compound & symmetry & case & measured & functional & remark & result \\
\hline
TaIn2O4 & Imma & - & - & BEEF-vdW & - & density of states within about 0.4 eV of the Fermi level 0.182 states/eV per atom \\
PtCoMnMg & P$\bar{4}$2m, No. 111 & ε$_{biax}$ = -1% in the (100) plane & - & HSE06 hybrid DFT & doubtful: the cells may be in different spin or electronic states, so their differences needn't come from the stated change & spin polarisation near the Fermi level -35.08 %; energy relative to the unstrained cell 0.582 meV/atom; mean in-plane stress, positive in tension 0.024 GPa \\
TaWCo3Cu & R3m & - & - & DFT-LDA & - & density of states within about 0.2 eV of the Fermi level 1.330 states/eV per atom; largest spin moment on one atom 0.000 μB \\
CdPt$_{8}$ & I4/mmm, No. 139 & - & - & DFT (PBEsol) & - & density of states within about 0.2 eV of the Fermi level 1.065 states/eV per atom \\
GaFe$_{3}$N & Cmcm, No. 63 & ε$_{biax}$ = +1.5% in the (001) plane & - & r2SCAN meta-GGA & - & longest distance from Ga to its first shell of neighbours 2.873 Å; strain normal to the (001) plane -0.851 % \\
Au$_{2}$Pd$_{3}$Ti & Cmmm, No. 65 & - & - & r2SCAN+rVV10 & - & calculated band gap 0.0 eV \\
MoCo$_{3}$Nb$_{2}$ & R$\bar{3}$m, No. 166 & - & - & OFR2 & - & density of states within about 0.2 eV of the Fermi level 1.129 states/eV per atom \\
rhombohedral Rb2KHg3Sb2 (rubidium potassium mercury antimonide) & R-3m, rhombohedral & - & - & HSE06 hybrid DFT & doubtful: it includes the strain energy of another functional's geometry & formation energy -0.1 eV per atom \\
Hf2Ga3 & Cmcm & - & Hf2Ga3 (Fdd2): volume = 17.53 Å³/atom (diffraction) & PET-OMat-S (machine-learned potential) & - & volume 18 Å³ per atom \\
SnY$_{3}$N & Pm$\bar{3}$m, No. 221 & - & - & DFT-LDA & - & volume 21 Å³ per atom \\
AsF$_{3}$ & Ama2, No. 40 & - & - & GW (G₀W₀@HSE06) & - & calculated smallest direct gap 9.944 eV; median energy of the optical transitions 14.29 eV \\
Hf$_{3}$SiO$_{8}$ & I$\bar{4}$2m, No. 121 & - & - & MACE-MPA-0 (machine-learned potential) & - & formation energy -3.5 eV per atom \\
WTiCSi & R3m, No. 160 & - & - & AM05 & - & calculated band gap 0.0 eV \\
Ga$_{2}$Cu$_{3}$Ni$_{3}$ & Pmmm, No. 47 & ε$_{biax}$ = +1.5% in the (010) plane & - & r2SCAN meta-GGA & - & lattice constant a 3.669 Å; lattice constant b 3.613 Å; lattice constant c 7.024 Å; density 9.028 g/cm³; mean distance to the nearest neighbour 2.506 Å; shortest distance from Cu to its first shell of neighbours 2.509 Å \\
Sn$_{2}$TiTe$_{6}$ & R$\bar{3}$, No. 148 & ordered, space group R3, 67% unlike pairs & - & PET-OMat-S (machine-learned potential) & doubtful: it includes the strain energy of another functional's geometry & formation energy -0.3 eV per atom \\
Pt5NiGeSi2 & I-4m2 & - & - & BEEF-vdW & - & volume 16 Å³ per atom \\